First-principles data

Q: What does LDA give for GaPS2Se2 in C2?
A: The bulk modulus B is 29 GPa.

Task: estimate the PBEsol result for orthorhombic TiSi3O8 in Pmmm.
Answer: E_form -2.8 eV/atom

Q: What does HSE06 give for TaCuCo4 in F-43m?
A: The near-Fermi-level density of states (DOS, window half-width ≈ 0.2 eV) is 0.408 states/eV per atom, the spin polarisation in the vicinity of the Fermi level is -34.24 % and the largest local spin magnetic moment μ_spin is 1.951 μ_B.

Q: What does GW (G0W0@HSE06) give for monoclinic AsSO3F in P21/m?
A: The calculated E_g^dir is 7.146 eV.

Q: What does HSE06 give for ScZrTaO6 in P42nm (+1.2% biaxial strain in the (001) plane)?
A: The calculated band gap is 4.9 eV.

Q: What does mBEEF give for orthorhombic CaVNiSb2 in F222?
A: The calculated band gap is 0.0 eV.

Task: estimate the PET-OMat-S (machine-learned potential) result for orthorhombic AgAl5 in Pmmm.
Answer: lowest zone-center optical phonon frequency (negative if imaginary) 73.35 cm^-1

Q: What does PBEsol give for rock-salt zinc monoxide (under +3.6% shear between [110] and [001]) (remark: without LO-TO splitting)?
A: The highest optical phonon frequency at Γ is 243 cm^-1.
Experiment gives ZnO (P63mc) a highest zone-centre phonon of 552 cm⁻¹ (the silent B1 mode, at 10 K, by inelastic neutron scattering, on a single crystal).

Task: estimate the HSE06 result for trigonal SnGeSi in P-3m1 (under +3.6% shear between [11-20] and [1-100]).
Answer: E_strain 4.896 meV/atom and shear component of the stress tensor 1.689 GPa

Task: estimate the PET-OMat-S (machine-learned potential) result for In3Ga5Sb8 in I-4m2.
Answer: average lattice thermal conductivity at 300 K 8.767 W/(m K), κ_lat ⊥ c at 300 K 8.732 W/(m K), c-axis lattice thermal conductivity at 300 K 8.837 W/(m K) and average lattice thermal conductivity of the isotopically pure crystal at 300 K 8.833 W/(m K)

Task: estimate the r2SCAN result for hexagonal CsSrCO3F in P-6m2.
Answer: length of lattice vector a 5.364 Å, unit-cell parameter c 4.944 Å, mass density 4.038 g/cm^3, average nearest-neighbour interatomic distance 1.880 Å, distance from carbon to the closest atom in its first coordination shell 1.288 Å and longest C bond length in the first coordination shell 1.288 Å

Task: estimate the r2SCAN result for monoclinic Zr2NiPb in P21/m.
Answer: E_form -0.3 eV/atom

Task: estimate the r2SCAN result for rhombohedral CsYTe2 in R3m.
Answer: lowest zone-center optical phonon frequency (negative if imaginary) 51.67 cm^-1, average lattice thermal conductivity at 300 K 1.840 W/(m K), κ_lat ⊥ c at 300 K 2.135 W/(m K), c-axis lattice thermal conductivity at 300 K 1.250 W/(m K) and average lattice thermal conductivity of the isotopically pure crystal at 300 K 1.847 W/(m K)

Q: What does PBEsol give for monoclinic Li2Ba2ZrS5 in C2/m ((001) in-plane biaxial strain of +1%, no out-of-plane cell relaxation) (remark: doubtful)?
A: The average high-frequency dielectric constant is 6.164 and the directionally averaged long-wavelength refractive index is 2.483.

Q: What does r2SCAN give for ZrAg5 in Cmmm (remark: without LO-TO splitting)?
A: The highest optical phonon frequency at Γ is 167 cm^-1.

Q: What does rVV10 give for TeAsF in P3m1 (remark: doubtful: it relaxed to a cell whose proportions differ from the given one's by over 8%)?
A: The bulk modulus B is 46 GPa.

Task: estimate the PBEsol result for HfTiN2S in I4mm (+0.5% biaxial strain in the (001) plane) (remark: without LO-TO splitting).
Answer: highest optical phonon frequency at Γ 667 cm^-1

Q: What does MS0 give for monoclinic RbH2PO3S in Cm?
A: The calculated E_g^dir is 5.429 eV.

Task: estimate the AM05 result for tetragonal CrPt5 in P4/mmm (remark: doubtful: it includes the strain energy of another functional's geometry).
Answer: E_form -0.1 eV/atom

Task: estimate the MS2 result for Al3As2Sb in P3m1.
Answer: E_form -0.4 eV/atom

Task: estimate the HISS+SOC result for hexagonal YScNi4Ga2 in P-6m2.
Answer: near-Fermi-level density of states (DOS, window half-width ≈ 0.2 eV) 0.439 states/eV per atom

Q: What does DSH give for orthorhombic Hf2N2Se in Immm?
A: The calculated E_g^dir is 3.071 eV.

Q: What does r2SCAN give for tetragonal GeMo2SiSb2 in P-4m2?
A: The near-Fermi-level density of states (DOS, window half-width ≈ 0.2 eV) is 0.665 states/eV per atom, the intraband plasma frequency ω_p (isotropic average) is 3.112 eV, the ħω_p,ab is 3.427 eV, the Drude plasma frequency for light polarized along c is 2.358 eV, the product of resistivity and electron mean free path, averaged over directions is 16.86 10⁻¹⁶ Ω m² and the ρλ perpendicular to the c-axis is 13.80 10⁻¹⁶ Ω m².

Task: estimate the SG4 result for triclinic H2AlI5 in P1 (remark: doubtful).
Answer: harmonic mean of the directional hole effective masses 3.221 m0